Simulation summary

With GGA-PBEsol, we obtain for InGa4As5 (R3m) (remark: without LO-TO splitting) a highest zone-center phonon of 269 cm-1.
With PET-OMAD-S+D3(BJ) (machine-learned potential), we obtain for platinum(IV) sulfide (P-3m1, trigonal) a volume of 16 Å³/atom. Experiment gives PtS2 (P-3m1) a volume of 18.26 Å³/atom (diffraction).